Calculated properties

1. CsSb2Br7 (P-1): r2SCAN+rVV10 shifted to the HSE06 gap index of refraction at 32° to the b-axis for a wavelength of 589 nm 2.27, principal index of refraction at λ = 589 nm with vibration direction 24° from c 2.30, refractive index at 589 nm for light polarized at 28° to a 2.35
2. Sr5MgGa4 (P4/mmm): r²SCAN plasma energy 4.46 eV, Fermi-surface rms average of vF 6.32 ×10⁵ m/s, resistivity–mean free path product (ρλ) 16.4 ×10⁻¹⁶ Ω m², plasma frequency along the direction where it is lowest 3.67 eV, largest principal plasma frequency 4.81 eV, resistivity scaling figure of merit ρλ for the best axis 14.5 ×10⁻¹⁶ Ω m²
3. Ti2SbSe6 (C2/m): r2SCAN+rVV10 interband ε2 at 0.5 eV 8.5, interband ε2 at 0.75 eV 25, interband ε2 at 1 eV 18, interband ε2 at 1.25 eV 9.5, interband ε2 at 1.5 eV 8.3, interband ε2 at 2 eV 7.3
4. UHSBr (R3m): r2SCAN+rVV10 valence-band effective DOS at 300 K 9.1e+20 cm⁻³, spacing between the uppermost valence band and the next one of like spin 0.00 eV, energy distance to the opposite-spin VBM 1.47 eV
5. Yb2SnGe2 (P4/mbm): r²SCAN shear modulus 32.4 GPa, Young's modulus E 82.1 GPa, transverse contraction ratio 0.27, density 8.74 g/cm^3, bulk modulus (K) 58.9 GPa, universal elastic anisotropy index 0.53
6. Sn4Bi (P2_1/c): r2SCAN+rVV10 width of the hyperbolic frequency range 0.00 eV, mean ε2 over 800–2500 nm (interband only, no Drude term) 100
7. EuRh(PO4)2 (C2/m): HSE calculated energy gap 0.42 eV
8. La3PdZn (C2/m): r²SCAN absorption cross section per particle volume (C_abs/V) for a small sphere immersed in water, 400 to 700 nm 19 μm²/μm³, absorption cross section per particle volume (C_abs/V) for a small sphere immersed in water, 700 to 1350 nm 4.1 μm²/μm³
9. AuVS2 (P6_3/mmc): r²SCAN volume 17.2 A^3/atom [expt.: volume = 16.49 Å³/atom (diffraction)]
10. BaMnGa3 (Pm-3m): r²SCAN CIE L* 74, redness (a*) -2, color parameter b* -5, C*ab 5
11. CuMgSi2O6 (C2/c): r2SCAN+U mean combined spin moment of each Cu atom and the polarization it induces 1 μ_B
12. Ag2PbCuBr6 (P1): r2SCAN+U+rVV10 magnetic moment per atom 0.09 Bohr magnetons per atom
13. FeTa4Te4 (Pbam): r2SCAN+rVV10 volume 26.1 A^3/atom
14. Sc5Ga2Ge (I4/mcm): r²SCAN volume 20.4 A^3/atom
15. Ca3Mg2In2 (Immm): r²SCAN bare intraband plasma frequency ħω_p 3.80 eV, minimum Drude plasma frequency over polarization directions 2.01 eV, energy of the lowest-lying plasmon 10.86 eV, plasmonic quality factor −ε1/ε2 at 633 nm 0.79, absorptance averaged over the solar spectrum in the opaque limit 34 %, fraction of daylight transmitted by a 10-nm-thick film 37 %
16. CrSb3S8 (R-3m): r2SCAN+rVV10 stiffness coefficient c11 134 GPa, stiffness coefficient c12 36.8 GPa, stiffness coefficient c13 11.8 GPa, stiffness coefficient c33 35.5 GPa, stiffness coefficient c44 11.8 GPa, stiffness coefficient c14 4.0 GPa